We ran r²SCAN+D3(BJ) on Sr3SSe2 in P-3m1 (at 1 GPa) and found that its static ε_r is 10.
When SrMgAu2Sn in I-4m2 is calculated with HSE06, the min. optical phonon freq. at Γ (imag. as negative) is 52.79 cm-1.
We ran r²SCAN+D3(BJ) on ordered GaTe0.75Se0.25 in Pm (remark: without LO-TO splitting) and found that its maximum zone-center phonon frequency (no LO-TO splitting) is 292 cm-1.
We ran PBEsol on pyrite-type ruthenium(IV) sulfide and found that its incompressibility is 197 GPa.
When ordered Mg0.5Zn0.5S0.25Te0.75 in Cm is calculated with PBEsol (remark: doubtful), the mean electronic dielectric constant ε_∞ is 6.825 and the polarization-averaged long-wavelength refractive index is 2.612.
We ran r2SCAN on Hf2NZr in Immm and found that its ρ is 10.86 g cm⁻³, its average nearest-neighbor distance ⟨d_NN⟩ is 2.237 Å, its lattice parameter along the a axis is 3.240 Å, its b lattice parameter is 4.609 Å, its cell length c is 9.467 Å and its average Zr-site bond length (2 nearest neighbors) is 2.304 Å.
We ran r2SCAN on TiTaC2 in P4mm and found that its mean atomic volume is 11 Å³ per atom.
We ran revPBE0 on zinc diphosphide (ZnP2) in I4122 and found that its calculated minimum vertical band gap is 3.486 eV. In experiments on ZnP2 (P41212), the smallest direct gap is 2.46 eV (optical spectra).
We ran LDA on In3Rh2Ru in P4/mmm and found that its electronic density of states near the Fermi level (within about 0.4 eV) is 0.465 states/eV per atom.
When Ti2AlC in R3m is calculated with r2SCAN, the electronic density of states near the Fermi level (within about 0.2 eV) is 0.338 states/eV per atom, the Fermi-surface average of v_F is 4.337 10⁵ m/s, the ħω_p (directional average) is 3.590 eV, the in-plane Drude plasma frequency is 4.283 eV, the free-carrier plasma energy in the c direction is 1.404 eV and the ⟨ρλ⟩ (orientational average) is 19.22 10⁻¹⁶ Ω m².
We ran rev-vdW-DF2 on Sb4Se3 in R-3m (uniaxial strain ε = +2% along [1-100]) and found that its E_strained − E_unstrained is 1.950 meV atom⁻¹ and its longitudinal stress in uniaxial tension (+) or compression (−) is 1.073 GPa.
When ordered In0.75Al0.25P0.25As0.75 in Pmm2 (at a pressure of 2 GPa) is calculated with PET-MAD-S 1.6 (machine-learned potential) (remark: without LO-TO splitting), the maximum zone-center phonon frequency (no LO-TO splitting) is 391 cm-1.
When ordered SrZn1.5Hg0.5Al2 in Amm2 is calculated with PBEsol, the electronic density of states near the Fermi level (within about 0.4 eV) is 0.369 states/eV per atom, the Hill shear modulus is 41.48 GPa, the E_Hill is 101.9 GPa, the ω_max(Γ) of the simulation cell is 266.8 cm-1, the formation energy referenced to the I4/mmm phases of SrZn2Al2 and SrHg2Al2 is -4.563 meV atom⁻¹ and the ν_H is 0.228.
When disodium peroxide (NaO) in P-62m is calculated with PBEsol (remark: without LO-TO splitting), the maximum zone-center phonon frequency (no LO-TO splitting) is 864 cm-1. Experiment gives it a highest zone-centre phonon of 793 cm⁻¹ (powder, Raman spectroscopy).
When AuBa2ClO2 in R-3m is calculated with PBEsol (remark: doubtful), the hole conductivity effective mass (directional harmonic mean) is 3.913 m_0.
We ran r2SCAN on ordered ZrRhAs0.5P0.5 in P-4m2 and found that its electron band mass is 0.41 m_0.
When Cu6MoZn in P4/mmm is calculated with r2SCAN, the mean atomic volume is 12 Å³ per atom.
When strontium dioxide (SrO2) in Pna21 is calculated with HSE06, the ω_max(Γ) of the simulation cell is 942.4 cm-1.
When MnPbSc in P63/mmc is calculated with HISS, the calculated electronic band gap is 0.0 eV.
We ran rVV10 on GePTe3 in R-3 (+3% biaxial (0001) strain at constant perpendicular cell length) and found that its average nearest-neighbor distance ⟨d_NN⟩ is 2.626 Å, its minimum first-shell coordination distance d_min of Te is 2.668 Å and its longest Te–neighbour distance in the first coordination sphere is 2.697 Å.
We ran PBEsol on InSb2Se in P-1 and found that its mean atomic volume is 31 Å³ per atom.
When ordered Sc0.75In0.25N in Pmmm ((010) in-plane biaxial strain of +1.2%) is calculated with SCAN+rVV10, the calculated minimum vertical band gap is 1.061 eV.
When fcc palladium (uniaxial strain ε = +1.6% along [111]) is calculated with PBEsol, the phonon contribution to the basal-plane electrical resistivity at 300 K is 7.790 uOhm cm, the c-axis electron-phonon resistivity at 300 K is 8.531 uOhm cm, the dimensionless electron–phonon coupling λ_el-ph is 0.334 and the 300 K electron mean free path is 7.615 nm. In experiments on unstrained Pd (Fm-3m), the resistivity is 10.54 μΩ cm (polycrystal, 293 K, handbook value) and the resistivity is 10.8 μΩ cm (bulk value).
When Li4RaSb2 in R-3m is calculated with PBEsol+SOC, the mean atomic volume is 25 Å³ per atom.
We ran r2SCAN on Pt2RhZn in P4/mmm and found that its bulk resistivity × MFP, basal plane is 7.219 10⁻¹⁶ Ω m² and its c-axis resistivity–mean free path product is 7.891 10⁻¹⁶ Ω m².
When ordered Sn0.5Ge0.125Si0.375 in R3m is calculated with HSE06, the incompressibility is 55 GPa.
We ran r2SCAN on ordered Mg0.4Cd0.4Hg0.2Se0.2Te0.8 in Cm ((010) in-plane biaxial strain of -2%) and found that its E_strained − E_unstrained is 5.364 meV atom⁻¹ and its mean in-plane stress (negative in compression) is -1.284 GPa.
We ran HSE06 on rhenium diboride (ReB2) in P63/mmc and found that its mean atomic volume is 9 Å³ per atom.
We ran SG4 on ordered Ba0.5Ca0.5As in P-6m2 (uniaxial strain ε = -2% along [1-100]) (remark: without LO-TO splitting) and found that its maximum zone-center phonon frequency (no LO-TO splitting) is 224 cm-1.
When GaLu3Zn2 in P4/mmm (same cell size and shape as Y3Zn2Ga) is calculated with r²SCAN+D3(BJ)-ATM, the electronic density of states near the Fermi level (within about 0.2 eV) is 0.626 states/eV per atom.
When Au4HfZn in Cmmm is calculated with r2SCAN, the calculated electronic band gap is 0.0 eV.
We ran PBEsol on AlHf2Ni in Pmm2 and found that its incompressibility is 122 GPa.